DFT results

DFT-PBEsol predicts that wurtzite CdS (P63mc) (-0.75% biaxial strain in the (0001) plane) has a theoretical energy gap of 0.96 eV. Measurements on unstrained CdS (P63mc) find a band gap of 2.42 eV (bulk).
DFT-PBEsol gives cubic spinel germanium(IV) nitride a Vickers hardness predicted by an empirical model of 25.40 GPa, a longitudinal sound speed in the polycrystalline material of 8.388 km/s, a S-wave velocity of the polycrystalline material of 5.076 km/s and a ΘD (elastic) of 776.5 K. Experiment gives it a Vickers hardness of 28 GPa (γ, spinel).
DFT-r2SCAN predicts that Co4Hf4Ge7 (I4/mmm, #139) (+1% biaxial strain in the (001) plane, other dimensions held) (remark: doubtful: the average over energy may be far from the value at the Fermi level itself, and can even change the other way) has a DOS near EF (about ±0.4 eV) of 0.525 states/eV per atom.
DFT-PBEsol predicts that a nanosheet of SnW3Se6Te2 (remark: doubtful) has an ionization energy of 4.59 eV.
DFT-PBE predicts that Pb2MgMoO6 (I4/m, #87) (-1% biaxial strain in the (001) plane) has a volume of 12.8 Å³ per atom.
WC predicts that LuHf2Zr (Pmm2, #25) has an enthalpy of formation of 0.03 eV atom⁻¹.
DFT-PBEsol gives TiCrN2 (P3m1, #156) an enthalpy of formation of -1.25 eV atom⁻¹.
DFT-PBEsol gives InAl5PAs5 (Cm, #8) a volume of 23.3 Å³ per atom.
PBE+D3(BJ) predicts that Si2N2O (Cmc21) (+3% biaxial strain in the (001) plane) has a theoretical Eg (direct) of 4.841 eV.
MACE-MPA-0 (machine-learned potential) predicts that GaAlBAs3 (C2221) has a K0 of 75 GPa.
DFT-PBEsol predicts that LiC6 (P6/mmm, #191) has a volume of 8.4 Å³ per atom.
DFT-r2SCAN gives MgZn5O6 (P3m1, #156) (-2% uniaxial strain along [1-100]) a strain energy of 1.824 meV atom⁻¹ and a uniaxial stress (tension positive) of -2.433 GPa.
MACE-MPA-0 (machine-learned potential) predicts that RbCuAlN2 (P-4m2, #115) (-0.5% biaxial strain in the (001) plane) has a strain energy of 0.300 meV atom⁻¹ and an average of the two in-plane principal stresses (tension taken as positive) of -0.585 GPa.
TASK predicts that ordered Cd0.5Zn0.5Se0.5Te0.5 (R3m, #160) has a theoretical Eg (direct) of 1.132 eV.
PET-OMat-S (machine-learned potential) predicts that SrZrC4 (C2/m, #12) has a lowest zone-centre optic mode frequency (negative when imaginary) of 96.91 cm⁻¹.
PET-MAD-S 1.6 (machine-learned potential) gives CsGaTe2 (C2/c, #15) (-1% biaxial strain in the (010) plane) a volume of 39.5 Å³ per atom. In the lab, unstrained CsGaTe2 (C2/c) shows a volume of 38.40 Å³/atom (diffraction).